| formula | space group | case | experimental value | method | remark | result |
|---|---|---|---|---|---|---|
| 3R-ZrCl2 | R3m | - | a = 3.382, c = 19.378 Å (3-layer polytype, single crystal, single-crystal X-ray diffraction) | rVV10 | - | unit-cell parameter a 3.429 Å; unit cell dimension c 19.326 Å |
| Ti4CdCu3O12 | Im-3, #204 | r2SCAN+rVV10 optimized structure | - | HSE06 | on the structure from r²SCAN+rVV10 | high-frequency dielectric constant 6.00 |